Simulation summary

HSE12s predicts that ScGaAl2As4 (space group C2/m) has a theoretical Eg of 0.00 eV. r2SCAN predicts that Co21B6Sn2 (space group Fm-3m) has a theoretical Eg of 0.00 eV. HSE12s gives ordered FeCoSi0.25Ge0.75 (space group Pm) a theoretical Eg of 0.00 eV. LAK gives wolframite-type GaTaO4 ((010)-plane biaxial strain: +1%) a theoretical Eg of 4.25 eV. Experimentally, unstrained GaTaO4 (P2/c) has a band gap of 4.61 eV (powder, diffuse reflectance). HSE06 gives ordered KRbTe0.5Se0.5 (space group Imma) a theoretical Eg of 2.83 eV. r2SCAN predicts that AgGaO2 (space group Pna2_1) ((100)-plane biaxial strain: +1%) has a theoretical Eg of 0.64 eV. In the lab, unstrained AgGaO2 (β, cristobalite structure, Pna21) shows a band gap of 2.18 eV. r2SCAN gives LaOsAl4 (space group Pmma) ((010)-plane biaxial strain: -1.2%) a theoretical Eg of 0.00 eV. HSE06+D3(BJ) predicts that SnBr2I2 (space group C2/c) (at 1.5 GPa) has a theoretical Eg of 2.88 eV. PBEsol+D3(BJ) predicts that C7H5BrS2 (space group P2_1) has a theoretical Eg of 1.45 eV. PBEsol gives ordered Sn0.125Si0.875 (space group R-3m) (in the GeSi7 lattice) a theoretical Eg of 0.00 eV. PBE0@PBE predicts that ZnTe (space group P6_3mc) (P63mc starting geometry (form 1)) has a theoretical Eg of 2.81 eV. When ZnTe (F-43m) is measured, the band gap is 2.26 eV (bulk). PBEsol+D3 gives AuS2Cl (space group C222_1) (remark: doubtful: the k-points may have missed a band edge, or a crossing of bands) a theoretical Eg of 1.19 eV. HSE06 gives Ru2PdNiSiGe3 (space group P1) (P1-type order, 50% pairs of dissimilar atoms) a theoretical Eg of 0.00 eV. PBEsol+SOC gives MgCo2In (space group P4/mmm) a theoretical Eg of 0.00 eV. r2SCAN predicts that BaCaScTiO6 (space group F-43m) (in the BaSrScTiO6 lattice) has a theoretical Eg of 0.00 eV. sX-LDA gives C16H30Si2 (space group P-1) a theoretical Eg of 4.49 eV. HSE06 predicts that Heusler-type Mn3Si has a theoretical Eg of 0.00 eV. When Mn3Si (Fm-3m) is measured, the band gap is 0 eV (metallic, no gap). HSE06 gives Ta5W2 (space group C2/m) (-1.5% biaxial strain in the (001) plane) a theoretical Eg of 0.00 eV. r2SCAN-L predicts that ordered Be2Hf0.25Zr0.75 (space group Fmmm) has a theoretical Eg of 0.00 eV. rSCAN gives a 2D sheet of Ge3TeSeS4 a theoretical Eg of 0.41 eV. WC gives MnTiVO4 (space group Cm) a theoretical Eg of 0.00 eV. PBEsol gives gamma-Si3N4 (uniaxial strain ε = -0.8% along [110]) a theoretical Eg of 3.18 eV. When unstrained Si3N4 (cubic spinel, Fd-3m) is measured, the band gap is 4.8 eV (powder, soft X-ray absorption and emission spectroscopy). HSE06 gives CrSn2 (space group P6222) (-1.5% biaxial strain in the (0001) plane) a theoretical Eg of 0.00 eV. r2SCAN predicts that Mn2RhSe4 (space group C2/m) (parallel (FM) spin order) has a theoretical Eg of 0.00 eV. GW (G₀W₀@PBE) predicts that MgSr (space group Pm-3m) has a theoretical Eg of 0.00 eV. B1WC predicts that BaTi2O5 (space group Pnma) (uniaxial strain ε = +1.6% along [010]) has a theoretical Eg of 4.24 eV. In experiments on unstrained BaTi2O5 (C2), the band gap is 3.4 eV (single crystal, optical absorption edge). HSE06 predicts that ScB2C (space group Pmma) has a theoretical Eg of 0.00 eV. r2SCAN predicts that LiTePSe (space group R3m) has a theoretical Eg of 0.26 eV. PBEsol gives ordered Hf0.5Zr1.5NiGeSi (space group Cm) ((010)-plane biaxial strain: -1.5%) a theoretical Eg of 0.00 eV. r2SCAN predicts that Ca3Sc4O9 (space group R3) has a theoretical Eg of 4.52 eV. SCAN predicts that Ba4PBiSe (space group I4mm) has a theoretical Eg of 0.55 eV. HSE12+SOC predicts that BaRh3Ge2 (space group P6/mmm) has a theoretical Eg of 0.00 eV.